{"compound": "Fr₂Ag₃I₂Br₃", "space_group": "C2/m, no. 12", "method": "HSE06", "calculated Eg [eV]": 3.39}
{"compound": "CdInAlSe3Te", "space_group": "P1", "method": "PBEsol+D3(BJ)", "calculated Eg [eV]": 1.20}
{"compound": "AgBS₂", "space_group": "Cc, no. 9", "system": "at 4 GPa", "method": "r²SCAN0", "calculated Eg [eV]": 2.62}
{"compound": "NbPdAl", "space_group": "I4mm", "system": "on the lattice of NbPdGa", "method": "rMGGAC", "calculated Eg [eV]": 0.00}
{"compound": "InAl₂P₂As", "space_group": "I-4m2, no. 119", "system": "-4.5% biaxial strain in the (110) plane, other dimensions held", "method": "GW (G0W0@r²SCAN)", "calculated Eg [eV]": 1.87}
{"compound": "chalcopyrite Ga2AsP", "space_group": "I-42d", "method": "mBJ", "calculated Eg [eV]": 2.15, "experiment": "Ga2AsP (alloy, F-43m): band gap = 2.0 eV (300 K)"}
{"compound": "AuCuIn₂Se₄", "space_group": "I-4, no. 82", "method": "HSE06", "calculated Eg [eV]": 0.44}
{"compound": "H₄SnNCl₃", "space_group": "R3, no. 146", "system": "at 3 GPa", "method": "r²SCAN+D3(BJ)", "calculated Eg [eV]": 1.09}
{"compound": "Ca2Li3Ga", "space_group": "Cm", "method": "HSE06", "calculated Eg [eV]": 0.00}
{"compound": "Mn₂PdGe", "space_group": "P4/mmm, no. 123", "method": "HSE03", "calculated Eg [eV]": 0.00}
{"compound": "ZnAlAsS", "space_group": "R3m, no. 160", "system": "-2.4% biaxial strain in the (0001) plane", "method": "WC", "calculated Eg [eV]": 1.32}
{"compound": "LaNiSi₂", "space_group": "R-3m, no. 166", "system": "on the lattice of SrNiSi2", "method": "PBEsol", "calculated Eg [eV]": 0.00}
{"compound": "barium yttrium oxide", "space_group": "Fd-3m, no. 227", "system": "+2.25% biaxial strain in the (110) plane, other dimensions held", "method": "r²SCAN", "calculated Eg [eV]": 3.73}
{"compound": "ordered Hf₀.₁₂₅Ti₀.₁₂₅Zr₀.₇₅", "space_group": "Cmmm, no. 65", "system": "on the lattice of HfTiNb6", "method": "HSE06", "calculated Eg [eV]": 0.00}
{"compound": "Sc₂MnAgC", "space_group": "P4/mmm, no. 123", "system": "+0.5% uniaxial strain along [001]", "method": "PBEsol+DMFT", "calculated Eg [eV]": 0.00}
{"compound": "SrRu₃Ga₂", "space_group": "P6/mmm, no. 191", "method": "HSE06", "calculated Eg [eV]": 0.00}
{"compound": "MoTiSiGe₃", "space_group": "C2, no. 5", "system": "-1.5% biaxial strain in the (010) plane", "method": "optB88-vdW", "calculated Eg [eV]": 0.00}
{"compound": "Ag₃In₃Te₅Se", "space_group": "Cm, no. 8", "method": "optB88-vdW", "calculated Eg [eV]": 0.00}
{"compound": "chalcopyrite copper aluminium ditelluride", "system": "+1.5% biaxial strain in the (100) plane", "method": "r²SCAN", "calculated Eg [eV]": 1.57, "experiment": "unstrained CuAlTe2 (I-42d): band gap = 2.06 eV (approximate)"}
{"compound": "ordered MgAl₀.₅Ga₁.₅O₄", "space_group": "Cm, no. 8", "method": "r²SCAN", "calculated Eg [eV]": 4.12}
{"compound": "Nb2O2IBr3", "space_group": "P1", "system": "+3% uniaxial strain along [010], other dimensions held", "method": "HISS", "calculated Eg [eV]": 2.08}
{"compound": "NbZn", "space_group": "P21/m", "system": "on the lattice of MoZn", "method": "PBEsol", "calculated Eg [eV]": 0.00}
{"compound": "ZnGa₂SiAs₄", "space_group": "I-42m, no. 121", "system": "+2% biaxial strain in the (100) plane, other dimensions held", "method": "HISS", "calculated Eg [eV]": 1.82}
{"compound": "cadmium difluoride", "space_group": "P3m1, no. 156", "method": "DD-r²SCANH", "calculated Eg [eV]": 7.31, "experiment": "CdF2 (Fm-3m): band gap = 8.0 eV (approximate)"}